Q: What does r²SCAN give for Si₃GeO₈ (Pmmm, orthorhombic) (+1.5% uniaxial deformation along [100], cell otherwise fixed)?
A: The mean nearest-neighbour distance is 1.793 Å, the smallest first-neighbour distance of oxygen is 1.771 Å and the longest O–X distance (X = first-shell neighbor) is 1.887 Å.

Q: What does HSE06 give for PbGe₃Se₄ (Cm, monoclinic)?
A: The theoretical min. direct gap is 0.563 eV.

Task: estimate the PBEsol result for CdZnMn4O8 (F222).
Answer: heat of formation -1.59 eV per atom

Task: estimate the Tersoff (force field) result for Ge₃Si₅ (Cmm2, orthorhombic) (+1.6% uniaxial strain parallel to [010]).
Answer: E_strain 2.471 meV atom⁻¹ and σ (uniaxial, tension positive) 2.341 GPa

Task: estimate the r²SCAN result for BaC₂ (P6/mmm, hexagonal) (remark: doubtful).
Answer: V/N 12.4 Å3/atom

Q: What does PBE give for VTaMoC3 (P3m1)?
A: The DOS at EF is 0.519 states/eV per atom.

Task: estimate the PBE+D3(BJ) result for Ga₄N₃P (P3m1, trigonal) (remark: doubtful: the cell may not be fully relaxed).
Answer: heat of formation 0.02 eV per atom

Task: estimate the vdW-DF result for TiWO₅ (Amm2, orthorhombic) ((100)-plane biaxial strain: -4.5%).
Answer: theoretical band gap 0.00 eV

Task: estimate the PBE result for Ag2ClBr (Imma) (+1.2% biaxial strain in the (001) plane).
Answer: theoretical min. direct gap 0.641 eV

Task: estimate the revPBE result for KSr₂AsCl₂ (P6̄m2, hexagonal).
Answer: bulk elastic modulus 23 GPa

Task: estimate the PBEsol result for BaNi2P2O8 (R-3).
Answer: V/N 11.7 Å3/atom
In experiments on BaNi2P2O8 (R-3), the volume is 11.91 Å³/atom (diffraction).

Task: estimate the HSE06@PBE result for a sheet of GeTe (+1.5% biaxial strain in its plane).
Answer: theoretical min. direct gap 1.121 eV

Q: What does PBEsol give for AgCu7O4 (C2/m)?
A: The cell length a is 6.352 Å, the b-axis lattice constant is 5.754 Å, the c is 8.741 Å, the ρ_calc is 6.495 g/cm³, the mean nearest-neighbour distance is 1.853 Å and the angle β between the conventional lattice vectors a and c is 99.27 °.

Q: What does PBEsol give for cubic SrHfO₃ (Pm3̄m, cubic)?
A: The theoretical band gap is 3.67 eV.
Experimentally, it has a band gap of 6.1 eV (cubic perovskite).

Q: What does PBEsol give for Pr₂O₂Se (P3̄m1, trigonal)?
A: The D(E) averaged from about 0.2 eV below to about 0.2 eV above EF is 2.607 states/eV per atom, the spin polarisation near the Fermi level is 100 % and the largest on-site spin moment is 1.825 μ_B.

Task: estimate the PBE result for PbGeBr₄ (C2/m, monoclinic) (lattice fixed to that of PbGeCl₄) (remark: doubtful).
Answer: orientationally averaged effective hole mass (harmonic average) 0.883 m_0